Compound  Symmetry  Theory  Volume per atom [A^3/atom]  experiment
orthorhombic La2SiO4Te  Pbcm, No. 57  DFT-r2SCAN  16.9  -
tetragonal LiNiVO4  P4122, No. 91  r²SCAN+rVV10  9.6  -
Ba2CuO3  Immm  r²SCAN+U  17.1  -
triclinic Sr4Bi2ScInO12  P-1, No. 2  r²SCAN+rVV10  13.9  -
monoclinic VSbO5  C2/c, No. 15  DFT-r2SCAN  14.4  -
ScTi8N11  C2/m  DFT-r2SCAN  10.7  -
orthorhombic BaSrSi2N4  Cmc21, No. 36  r²SCAN+rVV10  14.4  -
monoclinic Rb2CO3  P21/c, No. 14  r²SCAN+rVV10  17.2  volume 17.97 Å³/atom (diffraction)
orthorhombic LiRh3O6  Pnma, No. 62  DFT-r2SCAN  10.7  -
tetragonal NaNb6Ge6Sb6  I4/mmm, No. 139  r²SCAN+rVV10  19.9  -
trigonal ZnGaAsTe  P-3m1, No. 164  r²SCAN+rVV10  25.7  -
tetragonal Zr2Ru3In2  I4/mmm, No. 139  DFT-r2SCAN  17.8  -